First-principles data

## alpha-germanium telluride
BLYP results
elastic constant C33: 6.3 GPa
elastic constant C44: 6.0 GPa
elastic constant C66: 18.8 GPa

## cubic AuIn2 (Fm-3m)
MS2 results
elastic constant C33: 104 GPa
elastic constant C44: 27.4 GPa
elastic constant C66: 27.4 GPa

## cubic MgCu2 (Fd-3m)
SCAN results
elastic constant C33: 150 GPa
elastic constant C44: 52.7 GPa
elastic constant C66: 52.7 GPa
expt.: C44 = 42.3 GPa

## NaCl-type lithium iodide
LAK results
elastic constant C33: 30.6 GPa
elastic constant C44: 15.1 GPa
elastic constant C66: 15.1 GPa
expt.: C44 = 13.5 GPa (300 K)

## NaCl-type lithium bromide
LAK results
elastic constant C33: 43.4 GPa
elastic constant C44: 21.6 GPa
elastic constant C66: 21.6 GPa
expt.: C44 = 19.02 GPa (B1, single crystal, 298 K, adiabatic)